First-principles data

compound  space group  expt.  functional  shear modulus [GPa]  Young's modulus [GPa]  Poisson ratio  density [g/cm³]  hydrostatic bulk modulus [GPa]  universal anisotropy index
Ga2CaBaSi2  P63/mmc  -  r2SCAN  44.2  105  0.19  4.29  53.4  0.28
InCo5Ti4  P4/mmm  -  r2SCAN  89.8  225  0.25  7.29  153  0.02
C3H8N4O2  P21/c  -  r2SCAN+rVV10  6.3  16.6  0.31  1.55  13.8  3.1
caesium cadmium nitrite (CsCd(NO2)3)  R3  -  r2SCAN  14.4  37.9  0.32  3.93  34.9  0.19
Al3Zn4AgY2  P-4m2  -  r2SCAN  40.9  106  0.29  5.61  84.7  0.14
FeNiZnF6  P42nm  -  r2SCAN+U  38.3  104  0.35  4.66  117  2.0
Ga2Mg2BaN4  Cm  -  r2SCAN  81.9  203  0.24  5.27  128  0.11
diindium trisulfide (In2S3)  Cc  In2S3 (I41/amd): bulk modulus 57 GPa (powder, 300 K, synchrotron X-ray diffraction in a diamond anvil cell); In2S3 (β, I41/amd): density 4.61 g/cm³  r2SCAN+rVV10  14.6  37.6  0.29  4.18  28.8  2.0
Rh5Mn2SiB2  P4/mbm  -  r2SCAN  108  281  0.30  9.17  233  0.10
Ba3AsP  P21/c  -  r2SCAN+rVV10  13.5  35.3  0.31  4.63  29.5  0.48
AlCr3V  Cm  -  r2SCAN  101  234  0.16  5.78  114  0.06
V9NiO15  P-1  -  r2SCAN+U  89.0  236  0.33  5.00  225  0.02
VZrSi2O7  C2  -  r2SCAN+U  73.6  191  0.30  3.99  156  0.77
Sn3Mg4Sr  P4/mmm  -  r2SCAN  28.4  70.2  0.23  4.12  44.1  0.23
Zn2PtBaGe  I4mm  -  r2SCAN  28.8  76.4  0.33  8.41  73.0  0.74
BaAg2SnS4  I222  density 5.003 g/cm³ (orthorhombic, single crystal, X-ray density)  r2SCAN  16.3  42.8  0.31  4.90  35.5  0.49
Ga2Co4FeV  R-3m  -  r2SCAN  102  261  0.28  8.58  196  1.1
PdPtB  P2/m  -  r2SCAN  51.0  142  0.39  13.4  207  2.0
In3CuRh4  P4/mmm  -  r2SCAN  71.8  190  0.32  11  178  0.83
TaAg3Te2Se2  Cmm2  -  r2SCAN+rVV10  10.5  27.4  0.31  6.25  23.8  0.97
neodymium oxycyanamide (Nd2O2(CN2))  P-3m1  -  r2SCAN  23.2  65.1  0.41  5.44  116  6.4
Ru3Nb3Ge2Si  P31m  -  r2SCAN  104  271  0.30  9.19  224  0.17
MoDyB4  Pbam  -  r2SCAN  202  466  0.15  7.92  224  0.05
FeRh9Pt2  P4/mmm  -  r2SCAN  134  344  0.28  13.7  266  0.38